Computed values

With PBE+D3(BJ), we obtain for I-gold(I) bromide (I4_1/amd) (biaxial ε∥ = +2%, (110) plane) a (110) out-of-plane strain of -3.329 %.

Calculations on CdZn3S4 (P3m1) (biaxial ε∥ = -0.75%, (10-10) plane) with LDA yield a mean atomic volume of 20.1 A^3/atom.

Calculations on a sheet of CaSnSe2Te (on the lattice of PbSnSe2Te) with WC yield an average DOS within approximately ±0.2 eV of the Fermi level of 0.821 states/eV per atom.

With optB88-vdW, we obtain for FeB-type TiSi (Pnma) (-1.5% biaxial strain in the (001) plane) an average DOS within approximately ±0.2 eV of the Fermi level of 0.319 states/eV per atom.

When CdS (P63mc) is measured, the volume is 25.12 Å³/atom (diffraction). Calculations on greenockite (cadmium sulfide) with r²SCAN yield a mean atomic volume of 25.4 A^3/atom.

Calculations on PtCoSi (F-43m) with MACE-MPA-0 (machine-learned potential) yield an incompressibility of 181 GPa.

In experiments on unstrained CoAl (B2, Pm-3m), the density is 6.14 g/cm³ (from lattice parameters). Calculations on β-cobalt aluminide (biaxial ε∥ = -2%, (001) plane) with PBE yield a volumetric mass density of 6.275 g/cm³, an average nearest-neighbor distance of 2.454 angstrom, a shortest Co–neighbor distance in the first coordination shell of 2.454 angstrom, a longest Co bond length in the first coordination shell of 2.454 angstrom and a (001) out-of-plane strain of 2.154 %.

With PBE, we obtain for BiAlO3 (R3m) a calculated lowest direct bandgap of 2.962 eV.